DFT results

Calculations on HfW₃C₂N₂ (R3̄m) with HSE06 yield a volume of 10.6 Å³ per atom. Calculations on CeFeC2 (Cc) with r2SCAN yield a volume of 12.5 Å³ per atom. With PBEsol, we obtain for NaNCO (R3m) (at 4 GPa) a volume of 12.6 Å³ per atom. In the lab, NaNCO (R3m) at ambient pressure shows a volume of 13.93 Å³/atom (diffraction). Calculations on NaTbO₂ (R3̄m) with r2SCAN yield a volume of 14.0 Å³ per atom. Calculations on Pd3Ni5 (Cmmm) with PBEsol yield a volume of 12.1 Å³ per atom. Calculations on CoZn₈ (P6̄2m) with PBEsol yield a volume of 13.5 Å³ per atom. With r2SCAN, we obtain for BaPt₃Cu₂ (P6/mmm) (+2.4% uniaxial strain along [0001]) a volume of 18.2 Å³ per atom. Calculations on WTiCo₈Al₂ (P3m1) with r2SCAN (remark: doubtful) yield a volume of 12.1 Å³ per atom. With r2SCAN, we obtain for Y₂CoWO₆ (R3̄) (spins alternating (10-11) planes) (remark: doubtful: the cells may differ in a second way, such as a distortion that only some of them made, so their differences needn't come from the stated change) a volume of 11.8 Å³ per atom. Calculations on Sr₄Hf₃RuO₁₂ (P4/mmm) with PBEsol (remark: doubtful) yield a volume of 13.3 Å³ per atom. Calculations on La₄PdAg₃ (Pmm2) with HISS+SOC yield a volume of 28.7 Å³ per atom. With r2SCAN, we obtain for TiTaCo₃Cu (R3m) a volume of 12.4 Å³ per atom.